Calculated properties

B19′ NiTi was studied in PBEsol, where its lattice parameter a equals 2.872 Å, its lattice constant b equals 3.974 Å, its c equals 4.853 Å, its density equals 6.679 g cm⁻³, its avg. NN distance r<sub>NN</sub> equals 2.509 Å and its ∠(a, c) of the conventional cell equals 106.9 degrees. Experimentally, it has a = 2.885, b = 4.12, c = 4.622 Å (powder, X-ray diffraction, on the paper's own axes) and a density of 6.45 g/cm³ (martensite).
GeSi<sub>2</sub>N<sub>4</sub> (space group Pm) (at p = 4.5 GPa) was studied in LDA, where its harmonic mean of the directional hole effective masses equals 1.081 mₑ.
Within PBE, VSSe (space group P-3m1) is found to have a net magnetization of 0.29 μB/atom.
NiFe (space group R-3m) was studied in PBE (remark: doubtful: it includes the strain energy of another functional's geometry), where its formation energy from the elements equals 0.03 eV/atom.
Within r2SCAN, Al₂GaInSb₄ (space group Cm, #8) is found to have a formation energy from the elements of -0.24 eV/atom.
NbWCN (space group Pmn21) was studied in LDA, where its average volume per atom equals 10.3 Å³ per atom.
Within AM05, TaNbP<sub>2</sub> (space group C2) (remark: doubtful: it includes the strain energy of another functional's geometry) is found to have a formation energy from the elements of -1.06 eV/atom.
Within WC, a 2D slab of germanium(II) sulfide (-1.2% in-plane biaxial strain) is found to have a CBM depth below vacuum of 3.42 eV.
Zn5S4Se (space group Cm) was studied in HSE06@PBE, where its computed minimum direct energy gap equals 2.971 eV.
In2GaAs3 (space group P3m1) was studied in PBE, where its lattice parameter a equals 4.275 Å, its c equals 10.50 Å, its density equals 5.239 g cm⁻³ and its avg. NN distance r<sub>NN</sub> equals 2.583 Å.
Within optB88-vdW, Pb<sub>3</sub>ZrTi<sub>2</sub>O<sub>9</sub> (space group P4mm) is found to have an electron effective mass of 0.84 mₑ.
GeSi<sub>2</sub>O<sub>6</sub> (space group C222) ((001) biaxial strain, ε<sub>∥</sub> = +1%, ε<sub>⊥</sub> = 0) was studied in PET-OMat-S (machine-learned potential), where its total energy per atom referenced to zero strain equals 2.252 meV per atom and its average in-plane stress (tensile positive) equals 2.390 GPa.
Within PET-OMat-S (machine-learned potential), Li<sub>2</sub>TiWO<sub>6</sub> (space group R3) is found to have an elastic stiffness constant C<sub>44</sub> of 15.30 GPa, a VRH Poisson's ratio of 0.320, an aggregate compressional wave velocity V<sub>P</sub> of 5.042 km s⁻¹, a S-wave velocity of the polycrystalline material of 2.592 km s⁻¹ and a Debye temperature from elastic constants of 389.0 K.
beta′-AgZn (space group Pm-3m) (-2.25% biaxial strain in the (001) plane) was studied in PBE (remark: doubtful), where its total energy per atom referenced to zero strain equals 3.380 meV per atom.
Cd3SSe2 (space group Cm) (-0.5% uniaxial strain along [001]) was studied in PBEsol, where its electron effective mass equals 0.07 mₑ.
Within PBEsol, ZrTiN<sub>2</sub> (space group P-6m2) (+1.5% equibiaxial strain in (0001)) is found to have an average volume per atom of 10.8 Å³ per atom.
Within PBE+D3(BJ), Ga<sub>2</sub>SeS (space group P-6m2) is found to have a computed band gap of 1.02 eV.
Within PBEsol, SrCd<sub>3</sub>F<sub>8</sub> (space group Pm-3m) (at p = 4 GPa) is found to have a computed band gap of 3.52 eV.
A 2D slab of Ga<sub>3</sub>As<sub>3</sub>H<sub>2</sub> was studied in PBE, where its harmonic mean of the directional hole effective masses equals 0.141 mₑ.
Within PET-OMat-S (machine-learned potential), K2TaNbO6 (space group R3m) is found to have an average volume per atom of 13.4 Å³ per atom.
Within r2SCAN, Ca<sub>3</sub>In (space group Fm-3m) (+0.75% equibiaxial strain in (111)) is found to have a density of states within about 0.2 eV of the Fermi energy of 0.657 states/eV per atom, an average electron speed at the Fermi level of 4.328 10⁵ m/s, a total energy per atom referenced to zero strain of 0.802 meV per atom and an average in-plane stress (tensile positive) of 0.497 GPa.
GaAlN<sub>2</sub> (space group P3m1) was studied in PBE, where its computed minimum direct energy gap equals 2.904 eV.
hcp Ni (space group P63/mmc) was studied in SevenNet-0 (machine-learned potential), where its bulk elastic modulus equals 216 GPa. Experimentally, Ni (fcc, Fm-3m) has a bulk modulus of 180 GPa.
Cs<sub>2</sub>Ba<sub>3</sub>Sr<sub>3</sub> (space group R3m) was studied in PBE, where its density of states within about 0.2 eV of the Fermi energy equals 1.668 states/eV per atom.
GeSi<sub>9</sub> (space group I-4m2) was studied in PBE (remark: doubtful), where its electron effective mass equals 0.27 mₑ.
Within LDA, SnGe9 (space group Imm2) is found to have a formation energy from the elements of 0.02 eV/atom.
Within r2SCAN, KNa<sub>2</sub>CuO<sub>2</sub> (space group I4mm) is found to have a bulk elastic modulus of 44 GPa.
Within optB88-vdW, InAlP<sub>2</sub> (space group P-6m2) is found to have an average electron speed at the Fermi level of 3.620 10⁵ m/s.
Within r2SCAN, PbCl2-type thorium oxide is found to have an average volume per atom of 13.7 Å³ per atom. In experiments on ThO2 (Fm-3m), the volume is 14.63 Å³/atom (diffraction).
Within LDA, InScO<sub>3</sub> (space group Cm) (fixed InGaO<sub>3</sub> cell) is found to have a harmonic mean of the directional hole effective masses of 1.424 mₑ.
Within r2SCAN, SnRuPb₂O₆ (space group P4/mmm) is found to have a net magnetization of 0.21 μB/atom.
niobium monophosphide (space group I4<sub>1</sub>md) was studied in optB88-vdW, where its lowest optical phonon frequency at Γ (imaginary shown as negative) equals 175.2 cm⁻¹.